[HSE06] K3ScH2F4 [C2/m, no. 12]: calculated minimum direct band gap = 5.384 eV
[PBE0] LiCd2InSe4 [I-42m, no. 121], -1.5% (001) biaxial strain: calculated minimum direct band gap = 2.673 eV
[PBEsol] Si2CO6 [C222, no. 21]: calculated minimum direct band gap = 6.017 eV
[HSE06] CaSe2 [Pnnm, no. 58]: calculated minimum direct band gap = 2.574 eV
[HSE06] CaC4O4 [I41/amd, no. 141], +1.6% uniaxial deformation along [100], cell otherwise fixed: calculated minimum direct band gap = 5.589 eV, strain energy Es = 0.842 meV per atom, σ (uniaxial, tension positive) = 1.561 GPa
[HSE06] Cu2GeSe3 [Cc]: calculated minimum direct band gap = 0.433 eV [measured: band gap = 0.81 eV (300 K, optical absorption edge)]
[HSE06] MgMo5S8 [F-43m, no. 216], at the lattice parameters of MgMo5Se8: calculated minimum direct band gap = 0.834 eV
[HSE06] Cu2MgCl4 [Aem2, no. 39], at 2 GPa: calculated minimum direct band gap = 3.021 eV
[r²SCAN+D3(BJ)] SeO2 [Pmc21, no. 26], +0.75% (100) biaxial strain: calculated minimum direct band gap = 4.365 eV
[PBEsol+U] Mg4TiSnO8 [P-1, no. 2]: calculated minimum direct band gap = 2.882 eV
[HSE06] Mg3ZnSe2Te2 [Pmm2, no. 25]: calculated minimum direct band gap = 2.475 eV
[MS0] Li6PO5I [F-43m, no. 216], ε_biax = +3% in the (001) plane, all other strains zero: calculated minimum direct band gap = 5.954 eV